Crystal & Space group & Functional & Calculated band gap [eV] & experimental value \\
\hline
orthorhombic KTlBr2 & Amm2, orthorhombic & r²SCAN+rVV10 & 2.45 & - \\
NbS3-I & - & HSEsol & 1.10 & band gap = 1.0 eV (photoconduction edge) \\
TlReO4 & P-1 & r²SCAN+rVV10 & 3.46 & - \\
LiSr2SiO4F & P21/m & HSE06 hybrid DFT & 6.73 & - \\